First-principles data

crystal & symmetry & case & measured & theory & remark & result \\
\hline
Hf$_3$ZrN$_4$ & Cmmm & - & - & PET-OMat-S (machine-learned potential) & - & isotropic shear modulus μ (Hill approximation) 135.0 GPa; E$_{VRH}$ 343.2 GPa; polycrystalline Poisson's ratio ν (Hill average) 0.271; isotropic aggregate V$_P$ 5.977 km s⁻¹; isotropic aggregate V$_S$ 3.349 km s⁻¹; Debye temperature Θ$_D$ from the average sound velocity 487.8 K \\
Cu3Au-type Cu$_3$Pt & - & - & - & PET-MAD-S 1.6 (machine-learned potential) & - & isotropic shear modulus μ (Hill approximation) 73.16 GPa; E$_{VRH}$ 192.3 GPa; elastic tensor component C$_{11}$ 232.8 GPa; elastic tensor component C$_{12}$ 142.2 GPa; elastic tensor component C$_{44}$ 100.9 GPa; polycrystalline Poisson's ratio ν (Hill average) 0.314 \\
rutile GeO$_2$ & P4$_2$/mnm & - & shear modulus = 150 GPa (tetragonal, isotropic average), Young's modulus = 378 GPa (tetragonal, isotropic average), C11 = 337.2 GPa (rutile structure, 298 K), C12 = 188.2 GPa (single crystal, ultrasonics), C13 = 187.4 GPa (single crystal, ultrasonics) & r2SCAN meta-GGA & - & isotropic shear modulus μ (Hill approximation) 146.9 GPa; E$_{VRH}$ 368.1 GPa; elastic tensor component C$_{11}$ 323.4 GPa; elastic tensor component C$_{12}$ 182.4 GPa; elastic tensor component C$_{13}$ 177.8 GPa \\
Mg$_2$SSe & R3m & - & - & PBE+D3 & - & isotropic shear modulus μ (Hill approximation) 17.19 GPa; E$_{VRH}$ 46.56 GPa; elastic tensor component C$_{11}$ 82.48 GPa; elastic tensor component C$_{12}$ 41.86 GPa; elastic tensor component C$_{13}$ 35.99 GPa \\
Al$_4$P$_2$AsSb & R3m & - & - & DFT (PBEsol) & - & isotropic shear modulus μ (Hill approximation) 38.64 GPa; E$_{VRH}$ 98.34 GPa; elastic tensor component C$_{11}$ 130.4 GPa; elastic tensor component C$_{12}$ 45.48 GPa; elastic tensor component C$_{13}$ 38.49 GPa \\
CdPb$_3$Te$_4$ & R$\bar{3}$m & - & - & GFN1-xTB (tight binding) & - & isotropic shear modulus μ (Hill approximation) 27.41 GPa; E$_{VRH}$ 73.50 GPa; elastic tensor component C$_{11}$ 115.8 GPa; elastic tensor component C$_{12}$ 49.06 GPa; elastic tensor component C$_{13}$ 67.14 GPa; elastic tensor component C$_{33}$ 93.83 GPa \\
MoSSe & P-3m1 & - & - & optB88-vdW & - & isotropic shear modulus μ (Hill approximation) 32.11 GPa; E$_{VRH}$ 79.64 GPa; elastic tensor component C$_{11}$ 185.9 GPa; elastic tensor component C$_{12}$ 48.98 GPa; elastic tensor component C$_{13}$ 11.65 GPa \\
YKS$_2$ & R$\bar{3}$m & - & - & DFT (PBE) & - & isotropic shear modulus μ (Hill approximation) 27.84 GPa; E$_{VRH}$ 68.74 GPa; elastic tensor component C$_{11}$ 90.66 GPa; elastic tensor component C$_{12}$ 24.35 GPa; elastic tensor component C$_{13}$ 22.32 GPa \\
Ni$_2$Pd & P$\bar{3}$m1 & - & - & EAM (force field) & - & isotropic shear modulus μ (Hill approximation) 53.39 GPa; E$_{VRH}$ 142.6 GPa; elastic tensor component C$_{11}$ 233.3 GPa; elastic tensor component C$_{12}$ 108.5 GPa; elastic tensor component C$_{13}$ 92.11 GPa; elastic tensor component C$_{33}$ 248.5 GPa \\
Ni4GeSi3 & Pm & - & - & PET-OMat-S (machine-learned potential) & - & isotropic shear modulus μ (Hill approximation) 59.04 GPa; E$_{VRH}$ 157.2 GPa \\
Cu$_2$MgSe$_2$ & P$\bar{4}$m2 & - & - & DFT (PBEsol) & doubtful & isotropic shear modulus μ (Hill approximation) 21.85 GPa; E$_{VRH}$ 59.28 GPa; elastic tensor component C$_{11}$ 106.4 GPa; elastic tensor component C$_{12}$ 50.75 GPa; elastic tensor component C$_{13}$ 56.04 GPa; elastic tensor component C$_{33}$ 84.48 GPa \\
tetragonal rutile SnO$_2$ & - & - & shear modulus = 101.8 GPa (single crystal, average of measured elastic constants), Young's modulus = 262 GPa (single crystal, Voigt-Reuss-Hill average of ultrasonic elastic constants), C11 = 262 GPa (single crystal, ultrasonic pulse superposition), C12 = 177.2 GPa (single crystal), C13 = 155.5 GPa (single crystal), C33 = 449.6 GPa (cassiterite (rutile structure), 298 K) & rigid-ion Morse (force field) & - & isotropic shear modulus μ (Hill approximation) 116.7 GPa; E$_{VRH}$ 296.1 GPa; elastic tensor component C$_{11}$ 302.1 GPa; elastic tensor component C$_{12}$ 188.0 GPa; elastic tensor component C$_{13}$ 131.4 GPa; elastic tensor component C$_{33}$ 421.6 GPa \\
Al$_{10}$MoW & P312 & - & - & EAM (force field) & - & isotropic shear modulus μ (Hill approximation) 20.88 GPa; E$_{VRH}$ 56.93 GPa; elastic tensor component C$_{11}$ 107.7 GPa; elastic tensor component C$_{12}$ 60.98 GPa; elastic tensor component C$_{13}$ 45.22 GPa; elastic tensor component C$_{33}$ 106.8 GPa \\
zinc-blende HfC & F-43m & - & HfC (B1 NaCl, Fm-3m): shear modulus = 195 GPa (298 K); HfC (rock salt, Fm-3m): Young's modulus = 424 GPa & DFT (PBEsol) & - & isotropic shear modulus μ (Hill approximation) 22.97 GPa; E$_{VRH}$ 65.84 GPa; elastic tensor component C$_{11}$ 170.3 GPa; elastic tensor component C$_{12}$ 160.6 GPa; elastic tensor component C$_{44}$ 55.46 GPa \\
MnCdTe$_2$ & P3m1 & - & - & PET-OMat-S (machine-learned potential) & not the ground state & isotropic shear modulus μ (Hill approximation) 12.03 GPa; E$_{VRH}$ 32.48 GPa; elastic tensor component C$_{11}$ 54.39 GPa; elastic tensor component C$_{12}$ 31.19 GPa; elastic tensor component C$_{13}$ 23.29 GPa; elastic tensor component C$_{33}$ 60.55 GPa \\
GaN & - & - & shear modulus = 121 GPa (hexagonal, Voigt average of measured single-crystal stiffnesses), Young's modulus = 295 GPa (nanoindentation), C11 = 377 GPa (wurtzite, single crystal, 300 K, ultrasound resonance), C12 = 145 GPa (wurtzite, single crystal, bulk), C13 = 106 GPa (single crystal, 300 K), C33 = 398 GPa (wurtzite, single crystal, bulk) & PET-OMAD-S (machine-learned potential) & - & isotropic shear modulus μ (Hill approximation) 102.4 GPa; E$_{VRH}$ 258.8 GPa; elastic tensor component C$_{11}$ 333.5 GPa; elastic tensor component C$_{12}$ 130.2 GPa; elastic tensor component C$_{13}$ 86.33 GPa; elastic tensor component C$_{33}$ 366.8 GPa \\
HfCdRb$_2$Te$_4$ & P$\bar{6}$m2 & - & - & PET-OMat-S (machine-learned potential) & - & isotropic shear modulus μ (Hill approximation) 3.75 GPa; E$_{VRH}$ 10.38 GPa; elastic tensor component C$_{11}$ 29.95 GPa; elastic tensor component C$_{12}$ 27.20 GPa; elastic tensor component C$_{13}$ 6.79 GPa; elastic tensor component C$_{33}$ 13.81 GPa \\
AgPt & P4/mmm & - & - & EAM (force field) & - & isotropic shear modulus μ (Hill approximation) 53.26 GPa; E$_{VRH}$ 146.3 GPa; elastic tensor component C$_{11}$ 310.2 GPa; elastic tensor component C$_{12}$ 138.3 GPa; elastic tensor component C$_{13}$ 168.3 GPa; elastic tensor component C$_{33}$ 198.2 GPa \\
layered lithium cobalt dioxide & - & - & shear modulus = 80 GPa (pulse-echo ultrasound), Young's modulus = 198 GPa (pulse-echo ultrasound) & MACE-MPA-0 (machine-learned potential) & - & isotropic shear modulus μ (Hill approximation) 62.14 GPa; E$_{VRH}$ 163.2 GPa; elastic tensor component C$_{11}$ 290.7 GPa; elastic tensor component C$_{12}$ 114.5 GPa; elastic tensor component C$_{13}$ 70.52 GPa; elastic tensor component C$_{33}$ 236.0 GPa \\
PbLiH$_3$ & Pm$\bar{3}$m & - & - & LAK & - & isotropic shear modulus μ (Hill approximation) 37.24 GPa; E$_{VRH}$ 87.94 GPa; elastic tensor component C$_{11}$ 96.94 GPa; elastic tensor component C$_{12}$ 20.36 GPa; elastic tensor component C$_{44}$ 36.56 GPa \\
Al$_2$SeS & P$\bar{6}$m2 & using the Ga$_2$SeS cell parameters & - & PBE+D3 & - & isotropic shear modulus μ (Hill approximation) 20.90 GPa; E$_{VRH}$ 52.38 GPa; elastic tensor component C$_{11}$ 95.13 GPa; elastic tensor component C$_{12}$ 23.81 GPa; elastic tensor component C$_{13}$ 13.53 GPa \\
Ag & - & - & shear modulus = 30.3 GPa (293 K, isotropic aggregate), Young's modulus = 76 GPa (fcc, 293 K), C11 = 124 GPa (A1, single crystal, 298 K, adiabatic), C12 = 89.7 GPa (fcc, single crystal, 298 K), C44 = 46 GPa (fcc, single crystal), Poisson's ratio = 0.38 (fcc) & SevenNet-0 (machine-learned potential) & - & isotropic shear modulus μ (Hill approximation) 15.75 GPa; E$_{VRH}$ 44.68 GPa; elastic tensor component C$_{11}$ 104.2 GPa; elastic tensor component C$_{12}$ 84.42 GPa; elastic tensor component C$_{44}$ 21.50 GPa; polycrystalline Poisson's ratio ν (Hill average) 0.418 \\
SnHgSeTe & P4/mmm & - & - & PET-MAD-S 1.6 (machine-learned potential) & - & isotropic shear modulus μ (Hill approximation) 21.73 GPa; E$_{VRH}$ 57.04 GPa; elastic tensor component C$_{11}$ 94.52 GPa; elastic tensor component C$_{12}$ 49.70 GPa; elastic tensor component C$_{13}$ 26.43 GPa; elastic tensor component C$_{33}$ 72.75 GPa \\
NbTaP$_2$ & Imm2 & - & - & r2SCAN meta-GGA & - & isotropic shear modulus μ (Hill approximation) 118.2 GPa; E$_{VRH}$ 297.3 GPa; polycrystalline Poisson's ratio ν (Hill average) 0.257; isotropic aggregate V$_P$ 6.430 km s⁻¹; isotropic aggregate V$_S$ 3.675 km s⁻¹; Debye temperature Θ$_D$ from the average sound velocity 483.2 K \\